Computed values

Ge<sub>4</sub>SSe<sub>3</sub> (Pm) | rev-vdW-DF2 | average volume per atom 22.9 A^3/atom
Mn<sub>2</sub>SeTe (P4mm) | LDA | computed band gap 0.00 eV [measured: Mn2SeTe (alloy, P63mc): band gap 2.7 eV (film, UV-visible optical transmission)]
Zr<sub>4</sub>Se<sub>5</sub>S<sub>3</sub> (Cm) | PET-OMat-S (machine-learned potential) (remark: doubtful: it includes the strain energy of another functional's geometry) | formation energy -1.26 eV atom⁻¹
Ni<sub>3</sub>Co<sub>4</sub>Mn (P-4m2), -1% uniaxial strain along [001] | GGA-PBEsol | magnetization M 1.40 μ_B/atom
platinum diselenide (P-3m1), on the lattice of PtS2 | GGA-PBEsol | DOS within ~0.2 eV of E<sub>F</sub> 0.265 states/eV per atom
La<sub>4</sub>Se<sub>3</sub> (R-3m) | GGA-PBEsol | average volume per atom 30.0 A^3/atom
niobium phosphide (P-6m2), +0.5% biaxial strain in the (0001) plane | GGA-PBEsol | lattice parameter a 3.307 Å | length of lattice vector c 3.308 Å | density 6.565 g/cm^3 | avg. NN distance r<sub>NN</sub> 2.526 Å | min. P–1NN distance 2.526 Å | d<sub>max</sub> from P to its first coordination shell 2.526 Å [measured: unstrained NbP (tetragonal, I41md): density 6.5 g/cm³ (298 K)]
Al<sub>3</sub>B<sub>3</sub>N<sub>5</sub>P (Amm2) | LAK | DOS within ~0.4 eV of E<sub>F</sub> 0.071 states/eV per atom